Calculated properties

We ran DFT-PBEsol on tetragonal NiCs2O2 (I4/mmm, tetragonal) (biaxially strained by -2.4% in the (001) plane, cell otherwise fixed) and found that its net spin moment is 0.40 μB per atom.

When orthorhombic TiBaO3 (Amm2, orthorhombic) is calculated with PET-MAD-S 1.6 (machine-learned potential), the mean atomic volume is 13.0 A^3/atom. Experimentally, it has a volume of 12.87 Å³/atom (diffraction).

When rhombohedral H2TaBiS6 (R3, rhombohedral) is calculated with PBE+D3(BJ), the mass per unit volume is 5.624 g cm⁻³, the ⟨dNN⟩ is 2.013 Å, the a is 6.116 Å, the cell length c is 15.98 Å and the average nearest-neighbor distance at the 6-coordinate Bi site is 2.775 Å.

We ran DFT-PBEsol on Gd2TiN3 (Immm) (+2% biaxial strain in the (100) plane) and found that its net spin moment is 2.31 μB per atom.

We ran rigid-ion Morse (force field) on SnSi3O8 (Immm) (-2% biaxial strain in the (001) plane) and found that its strain energy per atom is 16.24 meV/atom and its mean in-plane stress (negative in compression) is -14.58 GPa.

We ran DFT-PBEsol on tetragonal In2AsSb (P-4m2, tetragonal) (+1% (001) biaxial strain) and found that its εzz (z normal to the (001) plane) is -1.251 %.

We ran DFT (LDA) on hexagonal FeSe (P63/mmc, hexagonal) (FM) and found that its net spin moment is 0.76 μB per atom.

When rhombohedral GaInS3 (R3c, rhombohedral) is calculated with revPBE+D3(BJ) (remark: doubtful: it includes the strain energy of another functional's geometry), the enthalpy of formation is -0.73 eV atom⁻¹.

We ran DFT (LDA) on trigonal Mg3CdS3Te (P3m1, trigonal) (+1% (0001) biaxial strain) and found that its conduction-band effective mass is 0.18 m_0.

We ran DFT-PBE on triclinic Al3Ga3AsP5 (P1, triclinic) (at 1.5 GPa) and found that its calculated electronic band gap is 1.50 eV.

We ran SevenNet-l3i5 (machine-learned potential) on trigonal PbSi7C8 (P3m1, trigonal) and found that its lowest zone-center optical phonon frequency (negative if imaginary) is 57.19 cm⁻¹.

We ran DFT-r2SCAN on hexagonal Fe7Si4 (P-6m2, hexagonal) (same cell size and shape as Fe7Ge4) and found that its net spin moment is 1.47 μB per atom.

We ran DFT-PBE on orthorhombic VNbSi4 (F222, orthorhombic) (at 2.5 GPa) and found that its a is 4.664 Å, its lattice constant b is 8.224 Å, its cell length c is 8.550 Å, its mass per unit volume is 5.189 g cm⁻³, its ⟨dNN⟩ is 2.512 Å and its average nearest-neighbor distance at the 14-coordinate V site is 2.802 Å.

When trigonal Sb4NI (P3m1, trigonal) is calculated with rev-vdW-DF2, the mean atomic volume is 26.2 A^3/atom.

We ran PBE0 on Hg6SSe5 (Cm) and found that its calculated electronic band gap is 0.42 eV.

When monoclinic ZrHf3O8 (C2/c, monoclinic) is calculated with SevenNet-l3i5 (machine-learned potential), the enthalpy of formation is -3.45 eV atom⁻¹.

We ran DFT (LDA) on rhombohedral GaTe (R3m, rhombohedral) (remark: doubtful: it includes the strain energy of another functional's geometry) and found that its enthalpy of formation is -0.29 eV atom⁻¹. Measurements on GaTe (C2/m) find a formation enthalpy of -78 kJ/mol, or -0.40421 eV/atom (298 K, calorimetry).

We ran r2SCAN+rVV10 on tetragonal Mg2SSe (P-4m2, tetragonal) and found that its mean atomic volume is 24.1 A^3/atom.

When tetragonal MnCuRbN2 (P-4m2, tetragonal) (at 6 GPa) is calculated with DFT-PBE, the electronic DOS in a window of about ±0.2 eV centered on the Fermi energy is 0.445 states/eV per atom, the electron spin polarization in an energy window around EF is 63.41 % and the largest on-site spin moment is 2.522 μ_B.

When tetragonal Fe4STe3 (P4mm, tetragonal) is calculated with DFT-r2SCAN (remark: doubtful: it includes the strain energy of another functional's geometry), the structural energy difference relative to the Pmm2 form is 48.59 meV/atom.

We ran DFT-PBE on YVSe4 (Cmc21) (at 1.5 GPa) and found that its a is 4.702 Å, its lattice constant b is 18.33 Å, its cell length c is 6.491 Å, its mass per unit volume is 5.412 g cm⁻³, its ⟨dNN⟩ is 2.523 Å and its average nearest-neighbor distance at the 6-coordinate V site is 2.468 Å.

We ran r2SCANh on tetragonal AlInCu2Se4 (I-4, tetragonal) and found that its calculated electronic band gap is 1.37 eV.

We ran DFT-PBEsol on cubic OsMg2H6 (Fm-3m, cubic) (+1.5% (111) biaxial strain) and found that its mean atomic volume is 8.2 A^3/atom.

When monoclinic NiPdCs4Sb4 (C2/m, monoclinic) (same cell size and shape as Cs4PdNiAs4) is calculated with DFT-PBEsol (remark: doubtful: the gap is so narrow that the bands may be crossed or inverted), the calculated Eg (direct) is 0.213 eV.

When K4HfCO6 (Imm2) is calculated with DFT-PBEsol, the mean atomic volume is 17.4 A^3/atom.

When Y2ZrO5 (Pnma) (+1% uniaxial strain along [001]) is calculated with MACE-MPA-0 (machine-learned potential), the mean atomic volume is 14.9 A^3/atom.

We ran MACE-MPA-0+D3(BJ) (machine-learned potential) on monoclinic NaKH2Te2 (Pm, monoclinic) (remark: doubtful: it relaxed to a cell whose proportions differ from the given one's by over 8%) and found that its lowest zone-center optical phonon frequency (negative if imaginary) is -156.3 cm⁻¹.

When monoclinic Li2SO4 is calculated with DFT-r2SCAN, the conduction-band effective mass is 0.63 m_0.

We ran PBE+D3(BJ) on α-Ga4GeO8 (C2/m) (at 12 GPa) and found that its calculated Eg (direct) is 2.793 eV.

When CoAl (R-3m) is calculated with DFT-r2SCAN (remark: doubtful: it includes the strain energy of another functional's geometry), the enthalpy of formation is -0.18 eV atom⁻¹. Experimentally, CoAl (ξ) has a formation enthalpy of -110 kJ/mol.

When tetragonal AlScN2 (P4/mmm, tetragonal) is calculated with DFT (LDA), the conduction-band effective mass is 0.20 m_0.

We ran DFT-r2SCAN on KLaZr2O6 (Pmm2) (remark: doubtful) and found that its conduction-band effective mass is 0.72 m_0.